Calculated properties

DFT (PBEsol) predicts that cubic GaCu₂Ag in F4̄3m, #216 (remark: without LO-TO splitting) has a highest-frequency Γ mode without LO–TO splitting of 191 1/cm.
PW91 predicts that fluorite-type CoSi2 in Fm-3m (at 6 GPa) (remark: without LO-TO splitting) has a highest-frequency Γ mode without LO–TO splitting of 348 1/cm.
MACE-MPA-0 (machine-learned potential) predicts that hexagonal NbWSb₂ in P6̄m2, #187 (remark: doubtful: it relaxed to a cell whose proportions differ from the given one's by over 8%; without LO-TO splitting) has a highest-frequency Γ mode without LO–TO splitting of 208 1/cm.
MACE-MPA-0 (machine-learned potential) predicts that rhombohedral Sb in R-3m (+2% biaxial strain in the (0001) plane) (remark: without LO-TO splitting) has a highest-frequency Γ mode without LO–TO splitting of 157 1/cm. When unstrained Sb (R-3m) is measured, the highest zone-centre phonon is 150.8 cm⁻¹ (single crystal, 290 K, femtosecond pump-probe reflectivity).
SevenNet-0 (machine-learned potential) predicts that α-cesium lead chloride (biaxially strained by -0.8% in the (001) plane) (remark: without LO-TO splitting) has a highest-frequency Γ mode without LO–TO splitting of 118 1/cm.
rev-vdW-DF2 gives orthorhombic tin monoselenide in Pnma, #62 (remark: without LO-TO splitting) a highest-frequency Γ mode without LO–TO splitting of 179 1/cm.
DFT (PBEsol) gives monoclinic Al₆PAs₂Sb₃ in Pm, #6 (remark: without LO-TO splitting) a highest-frequency Γ mode without LO–TO splitting of 393 1/cm.
PET-OMat-S (machine-learned potential) predicts that orthorhombic perovskite BTO (remark: without LO-TO splitting) has a highest-frequency Γ mode without LO–TO splitting of 557 1/cm. Measurements on it find a highest zone-centre phonon of 532 cm⁻¹ (Raman scattering).
DFT (PBE) predicts that NbSiC2 in P-4m2 (remark: without LO-TO splitting) has a highest-frequency Γ mode without LO–TO splitting of 677 1/cm.
DFT (PBEsol) gives 3C-silicon carbide (remark: without LO-TO splitting) a highest-frequency Γ mode without LO–TO splitting of 786 1/cm. As measured, it has a highest zone-centre phonon of 797.5 cm⁻¹ (3C (zinc blende), 292 K, FTIR reflectance).
PET-MAD-S 1.6+D3(BJ) (machine-learned potential) predicts that rhombohedral SnPbP₂ in R3m, #160 (biaxially strained by +4.5% in the (0001) plane) (remark: without LO-TO splitting) has a highest-frequency Γ mode without LO–TO splitting of 362 1/cm.
DFT (PBEsol) predicts that a two-dimensional (2D) nanosheet of WSeTe (uniaxial Δa/a0 = +0.75%, with a the shortest lattice vector) (remark: without LO-TO splitting) has a highest-frequency Γ mode without LO–TO splitting of 282 1/cm.
r²SCAN+rVV10 gives rock-salt tin arsenide (remark: without LO-TO splitting) a highest-frequency Γ mode without LO–TO splitting of 94 1/cm.
PW91 predicts that wurtzite copper(I) chloride (remark: without LO-TO splitting) has a highest-frequency Γ mode without LO–TO splitting of 244 1/cm. Experimentally, CuCl (F-43m) has a highest zone-centre phonon of 166 cm⁻¹ (4.2 K, inelastic neutron scattering).
PET-OMat-S (machine-learned potential) predicts that hexagonal AlV in P6̄m2, #187 (+4.5% biaxial strain parallel to (0001), zero out-of-plane strain) (remark: without LO-TO splitting) has a highest-frequency Γ mode without LO–TO splitting of 344 1/cm.
PET-OMat-S (machine-learned potential) gives a sheet of Sn2SSe (remark: without LO-TO splitting) a highest-frequency Γ mode without LO–TO splitting of 269 1/cm.